When ordered AlSe₀.₅S₀.₅ (R3m, no. 160) is calculated with PBE+D3(BJ), the volume per atom is 22.9 Å³ per atom.

We ran EAM (force field) on Al₂CuNi (P3m1, no. 156) (remark: doubtful: it relaxed to a cell whose proportions differ from the given one's by over 8%) and found that its volume per atom is 14.1 Å³ per atom.

In experiments on CdS (P63mc), the volume is 25.12 Å³/atom (diffraction). We ran SevenNet-l3i5 (machine-learned potential) on wurtzite CdS (P63mc) and found that its volume per atom is 26.2 Å³ per atom.

Experimentally, unstrained LaTiO3 (Pnma) has a volume of 12.52 Å³/atom (diffraction). We ran PBEsol on orthorhombic lanthanum titanium trioxide (Pnma, no. 62) (-0.75% equibiaxial strain in (001)) and found that its volume per atom is 12.0 Å³ per atom.

We ran PBE on Ti2ZrMoSi4 (Pm) (-2% uniaxial strain along [001]) (remark: doubtful: the cell may not be fully relaxed) and found that its volume per atom is 15.3 Å³ per atom.

When C₂Ge₂PbSi₃ (R3m, no. 160) is calculated with GFN1-xTB (tight binding), the volume per atom is 17.4 Å³ per atom.

When SSn₃Te₂ (P3̄m1, no. 164) is calculated with PET-OMAD-S (machine-learned potential), the volume per atom is 28.3 Å³ per atom.

Experimentally, LaB6 (Pm-3m) has a volume of 10.26 Å³/atom (diffraction). We ran r2SCAN on LaB6 (Pm-3m) and found that its volume per atom is 10.2 Å³ per atom.

As measured, LaTaO4 (Cmc21) has a volume of 13.72 Å³/atom (diffraction). We ran PBE on lanthanum tantalate (I4̄m2, no. 119) and found that its volume per atom is 16.5 Å³ per atom.

When CuBiO2 (P4mm) is calculated with MACE-MPA-0 (machine-learned potential), the volume per atom is 15.4 Å³ per atom.

When B₃NP₂ (Cmc2₁, no. 36) is calculated with PBEsol, the volume per atom is 9.4 Å³ per atom.

When ordered Ge₀.₅Sn₂.₅N₄ (F4̄3m, no. 216) (+1.5% uniaxial deformation along [001]) is calculated with PBEsol, the volume per atom is 12.7 Å³ per atom.

When AsNb₄P₅Ta₂ (Cm, no. 8) is calculated with PET-MAD-S 1.6 (machine-learned potential), the volume per atom is 16.2 Å³ per atom.

When BrNNi₂ (P3m1, no. 156) is calculated with revPBE, the volume per atom is 15.1 Å³ per atom.

When ErCd (Pm-3m) is calculated with MACE-MPA-0 (machine-learned potential), the volume per atom is 25.6 Å³ per atom.

Measurements on PbTe (Fm-3m) find a volume of 33.73 Å³/atom (diffraction). When B1 lead telluride is calculated with SevenNet-l3i5 (machine-learned potential), the volume per atom is 35.4 Å³ per atom.

When Al₈TaTi₃ (Imm2, no. 44) (-1% equibiaxial strain in (010)) is calculated with PET-OMat-S (machine-learned potential), the volume per atom is 15.8 Å³ per atom.

When MnTe₂Zn (Pmmm, no. 47) (+1.5% equibiaxial strain in (010)) is calculated with PBEsol, the volume per atom is 22.8 Å³ per atom.

When Al₂S₂Te (I4₁md, no. 109) is calculated with SevenNet-0 (machine-learned potential), the volume per atom is 26.5 Å³ per atom.

We ran PBEsol on ordered In₀.₅Sc₀.₅N (Pna2₁, no. 33) (-1.2% uniaxial deformation along [100]) and found that its volume per atom is 14.7 Å³ per atom.

We ran PET-OMat-S (machine-learned potential) on InPtZn (Imma, no. 74) (-1.2% uniaxial deformation along [001]) and found that its volume per atom is 17.8 Å³ per atom.

When CIn₂KP (P4mm, no. 99) (-2.25% equibiaxial strain in (110)) is calculated with PBE, the volume per atom is 25.3 Å³ per atom.

When HfTa2WC4 (R3m) is calculated with MACE-MPA-0 (machine-learned potential), the volume per atom is 11.2 Å³ per atom.

When ordered Ge₀.₇₅Sn₀.₂₅ (P3m1, no. 156) is calculated with r2SCAN+rVV10, the volume per atom is 25.6 Å³ per atom.